Calculated properties

1. LaAgZnAl2 in I-4m2, tetragonal: HSE frequency of the lowest Γ-point optical mode (negative values denote imaginary frequencies) 70.50 cm⁻¹
2. WC-type niobium nitride, -3% biaxial strain parallel to (10-10): DFT-LDA density of states within about 0.2 eV of the Fermi energy 0.128 states/eV per atom, ħω_p (directional average) 2.475 eV, bulk resistivity × MFP, directional mean 36.21 10⁻¹⁶ Ω m², strain energy 49.23 meV per atom, average in-plane normal stress (+ tensile, − compressive) -25.73 GPa [lab value: NbN (Fm-3m): plasma energy 8.89 eV (film, Drude-Lorentz fit to a published dielectric function)]
3. Ga2BiSbSe4Te2 in Cm, monoclinic: r2SCAN+D3(BJ) mean bond length between the Ga site and its 6 nearest neighbours 2.749 Å
4. TiNi3In2 in P4/mmm, tetragonal: MGGAC calculated E_gap 0.00 eV